- AuBe5-type ZrNi5 in F-43m, Nb substituting for Zr, 1 in 4: SevenNet-l3i5 (machine-learned potential) ΔE_sub 0.96 eV
- Ni in Fm-3m: DFT-PBE near-Fermi-level density of states (DOS, window half-width ≈ 0.4 eV) 1.537 states/eV per atom, spin polarisation in the vicinity of the Fermi level -69.00 %, largest on-site spin moment 0.657 μB [expt.: ordered moment = 0.62 μB (for Ni, neutron scattering)]
- monoclinic Sc2TiSiO7 in Cm, (010) face, 4.3 Å film: DFT-PBEsol theoretical minimum direct band gap 3.317 eV
- WSO2 in P4/mmm: DFT-r2SCAN (remark: doubtful: the cell and its end members may not have kept one structure) energy relative to the composition-weighted average of WO3 and WS3 in their Pm-3m forms 5.725 meV/atom
- rhombohedral In2GaAlO6 in R3, Hg atom occupying an Al lattice site, 1 in 4: DFT-PBE cell spin magnetic moment 1 μB, largest on-site spin moment 0.153 μB
- monoclinic BiSbS3 in C2/m: DFT (LDA) (remark: doubtful: it relaxed to a cell whose proportions differ from the given one's by over 8%) E_f -0.30 eV per atom
- Ti3Te4 in C2/m, (001) surface, 12.4 Å film: PET-OMat-S (machine-learned potential) surface formation energy 0.85 J/m²
- orthorhombic Ge2N2O in Cmc21, (010) face, 8.8 Å film: DFT (LDA) CBM depth below vacuum 5.30 eV